DFT results

compound; space group; system; method; remark; result; expt.
Br₄ClI₃; Imm2, No. 44; -; rVV10; -; avg. distance from I to its 2 NNs 2.770 Å; -
NbV₂Ga₃ intermetallic; C2/m, No. 12; -; HSE06; -; lowest optical-branch frequency at the BZ center (negative for an imaginary mode) 151.7 cm⁻¹; -
scandium gallium nitride Sc₄Ga₃N₇; R3m, No. 160; same cell size and shape as Sc₄In₃N₇; GW (G0W0@r2SCAN); -; theoretical min. direct gap 2.206 eV; -
lanthanum gallium silicide La₂GaSi₃; Pmm2, No. 25; -; r²SCAN; -; formation energy from the elements -0.73 eV per atom; -
10H-zinc sulphide; -; (112̄0) in-plane biaxial strain of +1.5%; Stillinger-Weber (force field); -; average volume per atom 20.0 Å³/atom; unstrained ZnS (10-layer polytype, P63mc): volume = 19.76 Å³/atom (diffraction)
GdSnN; P4/nmm; at 0.5 GPa; HSEsol; without LO-TO splitting; ω_max(Γ) 542 cm⁻¹; -
gold tin lead antimonide Au₄SnPbSb₄; C2/m, No. 12; -; HSE06; -; formation energy from the elements 0.01 eV per atom; -
RbCaSbI6; P312; +0.75% biaxial strain in the (0001) plane; PET-OMAD-S (machine-learned potential); -; average volume per atom 46.6 Å³/atom; -
hafnium zirconium oxide Hf₅ZrO₆; P6̄, No. 174; shear strain of +4.5% between the [11̄00] and [0001] directions; r²SCAN; without LO-TO splitting; ω_max(Γ) 560 cm⁻¹; -
Ti2PtNiGe2; R3m; -; r²SCAN; -; total (electronic + ionic) dielectric constant 25.1; -
half-Heusler AlGeLi; -; -; PET-OMAD-S (machine-learned potential); -; bulk modulus B 59 GPa; -
double perovskite La₂LiNbO₆; -; -; PBEsol; without LO-TO splitting; ω_max(Γ) 706 cm⁻¹; -
NbW3CN3; P-6m2; -; PET-OMAD-S (machine-learned potential); -; "elastic constant C44 178.3 GPa; Hill-averaged Poisson ratio 0.281; isotropic aggregate VP 6.504 km s⁻¹; polycrystalline shear wave velocity 3.590 km s⁻¹; elastic-constant Debye temperature TD 547.9 K"; -
PH₄Br (phosphonium bromide); P4/nmm, No. 129; shear strain of +4.5% between the [100] and [001] directions; LDA; without LO-TO splitting; ω_max(Γ) 2303 cm⁻¹; -
NiTe2; Pa-3; -; PBEsol+DMFT; -; "largest long-lived d-shell local moment in the paramagnetic state 0.106 Bohr magnetons; largest instantaneous d-shell moment m_inst 1.006 Bohr magnetons"; -
Mo₂Co intermetallic; I4/mcm, No. 140; -; PBEsol; without LO-TO splitting; ω_max(Γ) 334 cm⁻¹; -
AuLa₂LiO₂Te₂; P4̄m2, No. 115; same cell size and shape as LiLa₂AuO₂Se₂; PBEsol; without LO-TO splitting; ω_max(Γ) 431 cm⁻¹; -
RbAgC2; P4/mmm; on the lattice of KAgC2; r²SCAN; without LO-TO splitting; ω_max(Γ) 2017 cm⁻¹; unstrained RbAgC2 (P4/mmm): highest zone-centre phonon = 1961 cm⁻¹ (powder, Raman)
Cl₂CrO₂Sr₂; I4/mmm, No. 139; -; PBEsol; not the ground state; "directional harmonic mean hole mass ⟨1/mh*⟩⁻¹ 1.960 m_0; Hill shear modulus 40.40 GPa; VRH-averaged elastic modulus E 100.8 GPa; elastic constant C11 176.6 GPa; elastic constant C12 52.74 GPa; elastic constant C13 33.38 GPa"; -
Zr2WV3; R-3m; -; r2SCAN+rVV10+SOC; -; average DOS within approximately ±0.2 eV of the Fermi level 1.397 states/eV per atom; -
InAl4N5; Imm2; -; BLYP+D3; -; conduction-band effective mass 0.32 m_0; -
SrLaAg₂Ga₂ intermetallic; P3̄m1, No. 164; +1.2% axial strain in the [112̄0] direction; PET-OMAD-S (machine-learned potential); -; average volume per atom 24.2 Å³/atom; -
calcium platinum silicide CaPt₃Si; I4mm, No. 107; -; LDA; -; formation energy from the elements -0.95 eV per atom; -
zirconium tantalum carbide ZrTa₂C; Cmmm, No. 65; +2% equibiaxial strain in (001), other strain components zero; PET-OMat-S (machine-learned potential); without LO-TO splitting; ω_max(Γ) 670 cm⁻¹; -